When Sr2FeNbO6 (strontium iron niobate) in P4/mmm, #123 ((110) in-plane biaxial strain of +4.5%) is calculated with MACE-MPA-0 (machine-learned potential), the strain energy per atom is 40.24 meV atom⁻¹ and the average in-plane normal stress (+ tensile, − compressive) is 10.30 GPa.
When orthorhombic-I hafnium oxide ((001) in-plane biaxial strain of -0.8%) is calculated with PBEsol, the theoretical energy band gap is 3.9 eV. Experimentally, unstrained HfO2 (amorphous) has a band gap of 5.7 eV (electron energy loss spectroscopy).
We ran SevenNet-0 (machine-learned potential) on Pb4Sn2S4TeSe in Amm2 (+1% biaxial strain in the (001) plane) and found that its strain energy per atom is 1.133 meV atom⁻¹ and its average in-plane normal stress (+ tensile, − compressive) is 0.623 GPa.
When a 2D sheet of MnPS3 (manganese phosphorus trisulfide) is calculated with HSE06 (remark: not the ground state), the maximum spin magnetic moment on a single atom is 4.434 Bohr magnetons.
We ran PET-MAD-S 1.6 (machine-learned potential) on CoNiB2 in Amm2 (+3% biaxial strain in the (001) plane) and found that its atomic volume is 8 Å³ per atom.
We ran PBEsol on Pb4SnS2Te3 in C2/m, #12 (+1% equibiaxial strain in (001), other strain components zero) and found that its strain energy per atom is 2.135 meV atom⁻¹ and its average in-plane normal stress (+ tensile, − compressive) is 1.154 GPa.
We ran WC on wurtzite silicon carbide (uniaxial strain ε = -0.5% along [0001]) and found that its hole effective mass (harmonic mean over directions) is 0.788 mₑ, its strain energy per atom is 0.454 meV atom⁻¹ and its uniaxial tensile stress (negative in compression) is -2.692 GPa. Experimentally, unstrained SiC (4H, P63mc) has a hole mass of 1 m_e (density-of-states).
We ran SevenNet-0 (machine-learned potential) on LiFeO2 in C2/m (remark: doubtful: it relaxed to a cell whose proportions differ from the given one's by over 8%) and found that its incompressibility is 96 GPa. In experiments on LiFeO2 (disordered rock salt, Fm-3m), the bulk modulus is 152.8 GPa (300 K, synchrotron powder XRD).
When copper cobalt aluminum oxide (CuCo2AlO4) in C2/m, #12 ((001) in-plane biaxial strain of +2%) is calculated with PBE, the atomic volume is 10 Å³ per atom.
We ran PBEsol on ordered In0.5Ga0.5Sb in P3m1, #156 and found that its heat of formation is -0.1 eV/atom.
We ran PBE on alpha-ferrous sulfate in Cmcm, #63 (spins antiparallel between neighbouring (001) planes) and found that its total magnetic moment per atom is 0.0 μ_B/atom.
When brucite H2MgO2 is calculated with rVV10, the Voigt–Reuss–Hill shear modulus is 41.77 GPa, the VRH-averaged elastic modulus E is 101.1 GPa, the elastic tensor component C11 is 164.8 GPa, the elastic tensor component C12 is 47.58 GPa and the elastic tensor component C13 is 17.15 GPa. Experimentally, H2MgO2 (P-3m1) has a shear modulus of 33.4 GPa (Brillouin elastic constants), a C11 of 156.7 GPa (brucite, trigonal, single crystal, 300 K, Brillouin scattering), a C12 of 44.4 GPa (brucite (CdI2-type, trigonal), single crystal, 300 K, Brillouin spectroscopy) and a C13 of 12 GPa (brucite, trigonal, single crystal, 300 K, Brillouin scattering).
We ran MACE-MPA-0 (machine-learned potential) on HfTiC in R3m and found that its Voigt–Reuss–Hill shear modulus is 62.77 GPa, its VRH-averaged elastic modulus E is 164.3 GPa, its elastic tensor component C11 is 296.3 GPa, its elastic tensor component C12 is 100.1 GPa, its elastic tensor component C13 is 75.45 GPa and its elastic tensor component C33 is 214.6 GPa.
When CaRuO2S in P4/mmm, #123 is calculated with PBEsol (remark: doubtful), the total magnetic moment per atom is 0.0 μ_B/atom.
We ran PBE+D3(BJ) on AlB3N3As in Pmm2, #25 and found that its heat of formation is -0.1 eV/atom.
We ran vdW-DF2 on strontium zinc tungsten sulfide (Sr2ZnWS6) in Fm-3m, #225 and found that its theoretical energy band gap is 0.0 eV.
When tantalum vanadium oxide (TaVO5) in I4mm, #107 is calculated with PBE, the theoretical energy band gap is 0.2 eV.
When VS2 in Pnnm is calculated with PBEsol, the mass per unit volume is 4.105 g/cm³, the average nearest-neighbor distance ⟨d_NN⟩ is 2.312 Å, the lattice constant a is 5.069 Å, the unit cell dimension b is 5.854 Å, the c is 3.137 Å and the minimum pair distance r_min around V sites is 2.312 Å.
When the Fe-Co-Pt compound Fe2Co3Pt3 in P-4m2, #115 ((001) in-plane biaxial strain of +1.6%) is calculated with PBE, the atomic volume is 13 Å³ per atom.
We ran RPBE on Al6N5P in P3m1, #156 ((0001) in-plane biaxial strain of -1%) and found that its electronic DOS in a window of about ±0.4 eV centered on the Fermi energy is 0.092 states/eV per atom.
When CdSnO2 in P4/nmm is calculated with rev-vdW-DF2 (remark: doubtful), the mass per unit volume is 6.640 g/cm³ and the c is 8.011 Å.
When lithium nickel silicide (LiNi2Si3) in I41/amd, #141 is calculated with PBE, the heat of formation is -0.2 eV/atom.
We ran PBEsol on a 2D sheet of tungsten molybdenum oxide (W2MoO6) and found that its electron affinity is 5.2 eV.
We ran LDA (VWN) on the Mn-Ir-Pd compound Mn2IrPd in P4/mmm, #123 (remark: doubtful) and found that its electronic DOS in a window of about ±0.4 eV centered on the Fermi energy is 1.070 states/eV per atom.
When InGe2SbTe5 in P3m1, #156 is calculated with SCAN (remark: doubtful: it includes the strain energy of another functional's geometry), the heat of formation is -0.1 eV/atom.
We ran revPBE on ordered W0.125Mo0.875 in P2/m, #10 and found that its theoretical energy band gap is 0.0 eV.
When hexagonal-diamond Ge in P63/mmc is calculated with r2SCAN, the atomic volume is 23 Å³ per atom. When Ge (Fd-3m) is measured, the volume is 22.64 Å³/atom (298 K, diffraction).
When InAl5N6 in P31m is calculated with MACE-MPA-0+D3(BJ) (machine-learned potential), the heat of formation is -1.3 eV/atom.
We ran PBE on ordered Mg0.25Zn0.75O in Pmn21, #31 and found that its heat of formation is -1.7 eV/atom.
When ZrSiS in P4/nmm (-2.4% biaxial strain in the (001) plane) is calculated with PBEsol (remark: without LO-TO splitting), the highest optical phonon frequency at Γ is 411 cm-1. Measurements on unstrained ZrSiS (tetragonal PbFCl-type, P4/nmm) find a highest zone-centre phonon of 347 cm⁻¹ (single crystal, 300 K, Raman spectroscopy).
We ran HSEsol on Hg6SeS2Te3 in P31m, #157 and found that its theoretical energy band gap is 0.0 eV.
We ran PBEsol on Ti2TaMoSi4 in Pmm2 (+0.75% biaxial strain in the (001) plane) and found that its electronic DOS in a window of about ±0.2 eV centered on the Fermi energy is 0.469 states/eV per atom, its strain energy per atom is 1.779 meV atom⁻¹ and its average in-plane normal stress (+ tensile, − compressive) is 2.015 GPa.